{"compound": "rhombohedral Sn3TiS8", "space_group": "R-3m", "method": "r²SCAN", "atomic volume [Å3/atom]": 23}
{"compound": "trigonal Ti3HfSi2", "space_group": "P-3m1", "method": "MACE-MPA-0 (machine-learned potential)", "atomic volume [Å3/atom]": 16}
{"compound": "cubic Mn7Pd", "space_group": "Fm-3m", "method": "r²SCAN", "remark": "doubtful", "atomic volume [Å3/atom]": 15}
{"compound": "RuSn2", "space_group": "I4/mcm", "method": "LDA", "atomic volume [Å3/atom]": 19, "measured": "volume = 19.37 Å³/atom (diffraction)"}
{"compound": "monoclinic AlIn3N2Sb2", "space_group": "Cm", "method": "PET-OMAD-S (machine-learned potential)", "atomic volume [Å3/atom]": 22}
{"compound": "monoclinic SnGe6C", "space_group": "Pm", "method": "PET-MAD-S 1.6 (machine-learned potential)", "atomic volume [Å3/atom]": 21}
{"compound": "tetragonal ZnMg3O4", "space_group": "P4/mmm", "method": "rigid-ion Morse (force field)", "atomic volume [Å3/atom]": 9}
{"compound": "Rb2SnAs2", "space_group": "Ibam", "method": "GGA-PBEsol", "atomic volume [Å3/atom]": 36, "measured": "volume = 36.15 Å³/atom (diffraction)"}
{"compound": "cubic SnZn2Ca", "space_group": "Fm-3m", "method": "GGA-PBEsol", "atomic volume [Å3/atom]": 21}
{"compound": "tetragonal ZnYAgCa", "space_group": "P4mm", "method": "PET-OMat-S (machine-learned potential)", "atomic volume [Å3/atom]": 24}
{"compound": "CaCrMnP2", "space_group": "I-4m2", "method": "MACE-MPA-0 (machine-learned potential)", "remark": "doubtful: it relaxed to a cell whose proportions differ from the given one's by over 8%", "atomic volume [Å3/atom]": 16}
{"compound": "SrCaSn3O8", "space_group": "Cm", "method": "r2SCAN+D3(BJ)-ATM", "atomic volume [Å3/atom]": 14}
{"compound": "orthorhombic Cd3MgS2Se2", "space_group": "Fmm2", "method": "r²SCAN", "atomic volume [Å3/atom]": 26}
{"compound": "InGa5PBi5", "space_group": "P3m1", "method": "PET-MAD-S 1.6 (machine-learned potential)", "atomic volume [Å3/atom]": 31}
{"compound": "monoclinic Au2Te2S", "space_group": "C2/m", "method": "N12", "atomic volume [Å3/atom]": 28}
{"compound": "orthorhombic Al2Mo", "space_group": "Cmmm", "method": "HSE", "atomic volume [Å3/atom]": 15}
{"compound": "tetragonal VMgGe", "space_group": "P4/nmm", "system": "under 2 GPa pressure", "method": "HSEsol", "atomic volume [Å3/atom]": 16}
{"compound": "cubic Zn3BeS4", "space_group": "P-43m", "method": "r²SCAN", "atomic volume [Å3/atom]": 18}
{"compound": "tetragonal Ca4RbKCs2Sb4", "space_group": "I4mm", "method": "optB88-vdW", "atomic volume [Å3/atom]": 42}
{"compound": "Mg3BN3", "space_group": "P4/mmm", "system": "started as Pmmm", "method": "GGA-PBEsol", "atomic volume [Å3/atom]": 11, "measured": "Mg3BN3 (P63/mmc): volume = 12.46 Å³/atom (diffraction)"}
{"compound": "InGa3P4", "space_group": "Pmm2", "method": "r²SCAN", "atomic volume [Å3/atom]": 22}
{"compound": "monoclinic Co5Ni", "space_group": "P2/m", "method": "GGA-PBEsol", "atomic volume [Å3/atom]": 10}
{"compound": "V3SnC2", "space_group": "P63/mmc", "method": "HSE", "atomic volume [Å3/atom]": 12}
{"compound": "monoclinic In2Ga3As4Sb", "space_group": "Cm", "method": "GGA-PBEsol", "atomic volume [Å3/atom]": 26}
{"compound": "Ba3Zn", "space_group": "P4/mmm", "method": "HSE", "atomic volume [Å3/atom]": 51}
{"compound": "orthorhombic SO2", "space_group": "Fdd2", "method": "GGA-PBEsol", "atomic volume [Å3/atom]": 21, "measured": "SO2 (Aea2): volume = 18.45 Å³/atom (143 K, diffraction)"}
{"compound": "tetragonal AuCoP", "space_group": "P4/nmm", "method": "HSE", "atomic volume [Å3/atom]": 14}
{"compound": "BiPTe2IBr", "space_group": "Pm", "method": "LDA", "atomic volume [Å3/atom]": 31}
{"compound": "tetragonal In2AuTi", "space_group": "P4/mmm", "system": "uniaxial [001] strain of -1.2%", "method": "MS2", "atomic volume [Å3/atom]": 19}
{"compound": "rhombohedral Pd3ZnY2", "space_group": "R-3m", "method": "HISS", "atomic volume [Å3/atom]": 19}
{"compound": "VTa3Nb2C3", "space_group": "P3m1", "method": "r²SCAN", "atomic volume [Å3/atom]": 13}
{"compound": "chalcopyrite MgSiAs2", "space_group": "I-42d", "system": "at 2 GPa", "method": "r2SCAN+D3(BJ)-ATM", "atomic volume [Å3/atom]": 22}